DFT results

compound, space group, case, method, remark, result, observed
Li2Ba2CeO5, C2/m, -, HSE06 hybrid DFT, -, computed min. direct gap 4.31 eV; volumetric mass density 5.64 g/cm^3; energy above the lowest-energy combination of other phases 5 meV per atom, -
BaIn4Te7, Pmn21, -, r2SCAN+rVV10, -, volumetric mass density 5.55 g/cm^3; energy above the lowest-energy combination of other phases 45 meV per atom; crystal binding energy relative to isolated atoms 3.22 eV/atom, -
Ta2Mo3, I4/mmm, (110) face, r2SCAN meta-GGA, "on (110), O next to Ta, H to Mo and Ta", kinetic barrier to dissociation of surface-bound H2O with the r2SCAN meta-GGA 0.21 eV; H2O dissociation TS energy (r2SCAN) -0.546 eV, -
Rh, -, "(111) face, sites: 1", "RPA, on RPBE's structures", -, RPA adsorption energy of S -2.21 eV, -
CdZnSe2, I-42d, (103) face, r2SCAN meta-GGA, -, surface energy 0.56 J m-2, -
Nd6OsTe2, P-62m, -, r2SCAN meta-GGA, 4f moments left out, magnetization M 0.00 μB per atom, -
MnB2O4, Pbcn, neutral vacant O site, r2SCAN+U, -, net magnetic moment of the vacancy supercell relative to the pristine supercell 0.00 μB, -
Rb2AgNbSe4, Fddd, (012) surface, r2SCAN+rVV10, -, surface energy 0.26 J m-2, -
thortveitite-type Er2Si2O7, -, -, G₀W₀@r2SCAN, 4f levels left out, one-shot GW band gap 7.71 eV, -
Gd4O4(BO3)Cl, P21/c, -, r2SCAN meta-GGA, -, largest atom-resolved magnetic moment 6.86 μB; spontaneous magnetization 0.00 T; energy change from FM to the most stable non-FM ordering -4 meV per magnetic atom, -
AgMg2GaTe4, I-42m, (102) face, the study of adsorption in HSE06+D4 (starting from r2SCAN+rVV10's structures), -, HSE06-D4 adsorption energy of CO -0.51 eV, -
Pb2La2O7, Fd-3m, -, r2SCAN meta-GGA, -, computed band gap 1.43 eV, -
Cr3AlC2 MAX phase, P63/mmc, non-spin-polarized, r2SCAN meta-GGA, -, E_form 0.05 eV/atom, -
YAgTe2, P-421m, -, HSE06 hybrid DFT, -, computed band gap 1.47 eV, -
TbMnO3, P63cm, -, r2SCAN meta-GGA, -, volume 12.5 Å³ per atom, TbMnO3 (Pnma): volume 11.43 Å³/atom (diffraction)
Ag2HgSiTe4, I-4, (110) surface, RPBE, relaxed again to a volume 10% larger than its try's, RPBE ΔE_ads(*C) 4.64 eV, -